First-principles data

formula & symmetry & system & method & remark & result & experimental value \\
\hline
barium calcium bismuth oxide (Ba$_{3}$Ca$_{2}$Bi$_{2}$O$_{2}$) & P-4m2, No. 115 & - & MACE-MPA-0 (machine-learned potential) & - & enthalpy of formation -1.65 eV/atom & - \\
indium aluminum nitride (InAl$_{5}$N$_{6}$) & P31m, No. 157 & - & DFT-r2SCAN & - & theoretical density 4.149 g/cm3; mean NN distance 1.904 angstrom; lattice constant a 5.498 angstrom; unit-cell parameter c 5.101 angstrom; mean distance between the indium site and the 4 closest atoms 2.144 angstrom & - \\
Ca$_{4}$GeS$_{5}$ & I4, No. 79 & external pressure of 2 GPa & DFT-r2SCAN & - & volume 22.1 Å³/atom & - \\
Cd$_{2}$GeSiAs$_{2}$P$_{2}$ & C2, No. 5 & - & TASK & - & hole conductivity effective mass (directional harmonic mean) 0.251 m_e & - \\
Mg$_{6}$SO$_{3}$Se$_{2}$ & P1, No. 1 & external pressure of 6 GPa & DFT-r2SCAN & - & distance from S to its farthest first-shell neighbor 2.479 angstrom; ΔV/V -14.43 % & - \\
Pd$_{5}$Pt intermetallic & P4/mmm, No. 123 & - & HISS & - & density of states N(E) averaged over approximately E$_{F}$ ± 0.2 eV 1.128 states/eV per atom & - \\
HfAu4 & I4/m & +0.5% uniaxial strain along [001] & DFT-r2SCAN & - & lowest zone-center optical phonon frequency (negative if imaginary) 71.47 1/cm & - \\
Ga$_{5}$PAs$_{3}$Sb & Imm2, No. 44 & - & LAK & - & hole conductivity effective mass (directional harmonic mean) 0.165 m_e & - \\
CsNa2CuO2 & I4/mmm & - & AM05 & doubtful & hole conductivity effective mass (directional harmonic mean) 2.747 m_e & - \\
wurtzite carborundum & - & -3% uniaxial deformation along [0001] & DFT-r2SCAN & - & computed band gap 2.67 eV & unstrained SiC (2H, P63mc): band gap 3.3 eV (298 K, indirect, approximate) \\
Ba$_{3}$Zn$_{2}$ intermetallic & P-3m1, No. 164 & - & WC & - & enthalpy of formation 0.18 eV/atom & - \\
titanium nickel phosphide (TiNi$_{2}$P$_{2}$) & I4/mmm, No. 139 & fixed ScNi$_{2}$P$_{2}$ cell & optPBE-vdW & - & density of states N(E) averaged over approximately E$_{F}$ ± 0.2 eV 0.541 states/eV per atom & - \\
CuHg2InSe4 & I-42m & - & PET-OMat-S (machine-learned potential) & - & G$_{VRH}$ 17.39 GPa; Young's modulus E in the Hill approximation 46.40 GPa; stiffness matrix element C11 59.55 GPa; stiffness matrix element C12 39.20 GPa; stiffness matrix element C13 40.38 GPa; stiffness matrix element C33 59.79 GPa & - \\
Pt$_{5}$Au intermetallic & P4/mmm, No. 123 & (001) biaxial strain, ε = +2.4% & DFT-HSE06 & - & lowest zone-center optical phonon frequency (negative if imaginary) 53.44 1/cm & - \\
TiTaNb intermetallic & P3m1, No. 156 & - & DFT-PBEsol & - & density of states N(E) averaged over approximately E$_{F}$ ± 0.2 eV 1.483 states/eV per atom; avg. Fermi velocity v$_{F}$ 2.881 10⁵ m/s; G$_{VRH}$ 49.36 GPa; Young's modulus E in the Hill approximation 134.8 GPa; stiffness matrix element C11 229.6 GPa; stiffness matrix element C12 146.7 GPa & - \\
Zr4RuCu & Cmmm & - & DFT-PBEsol & - & volume 18.6 Å³/atom & - \\
AgZn2GaO4 & I-42m & - & DFT-PBEsol & - & enthalpy of formation -1.29 eV/atom & - \\
moncheite (platinum ditelluride) & - & -0.5% uniaxial deformation along [11-20] & DFT-r2SCAN & - & computed band gap 0.00 eV & PtTe2 (layered 1T, P-3m1): band gap 0.5 eV (monolayer, scanning tunneling spectroscopy) \\
Ti$_{2}$GeN & R-3m, No. 166 & - & DFT-PBEsol & - & volume 12.7 Å³/atom & - \\
Ba$_{2}$Rh$_{2}$Si$_{3}$Ge$_{3}$ & C2, No. 5 & -2.25% uniaxial deformation along [001] & DFT-HSE06 & - & computed band gap 0.00 eV & - \\
In$_{3}$Ga$_{2}$P$_{2}$Sb$_{3}$ & C2, No. 5 & (010) biaxial strain, ε = +0.8% & HISS & - & volume 28.2 Å³/atom & - \\
SrPt$_{3}$Ga$_{2}$ intermetallic & P6/mmm, No. 191 & - & DFT-r2SCAN & - & ρ × λ parallel to the c axis 7.275 10⁻¹⁶ Ω m² & - \\
PdAu$_{2}$In intermetallic & F-43m, No. 216 & - & r2SCAN-L & - & volume 18.0 Å³/atom & - \\
iridium boride (Ir$_{2}$B) & Pnnm, No. 58 & - & DFT-PBEsol & without LO-TO splitting & highest phonon wavenumber at q = 0 (without LO–TO splitting) 629 1/cm & - \\